crystal  space group  theory  mean atomic volume [Å3/atom]  expt.
Ca3Pd2Ag2 intermetallic  No. 65  r2SCAN  23.2  -
Mg5Pt2Ga5 intermetallic  No. 12  r2SCAN  18.1  -
YRh2Cu3 intermetallic  No. 191  r2SCAN  15.3  -
Y3In4Ge (yttrium indium germanide)  No. 140  r2SCAN  24.9  -
CsLi2I3  P-4m2  r2SCAN+rVV10  36.9  -
ZnSe (zinc selenide)  No. 186  r2SCAN  22.7  ZnSe (F-43m): volume = 22.55 Å³/atom (diffraction)
Sr2Au6Al3 intermetallic  No. 167  r2SCAN  20.6  -
SrPd2Sn2  C2/m  r2SCAN  23.9  -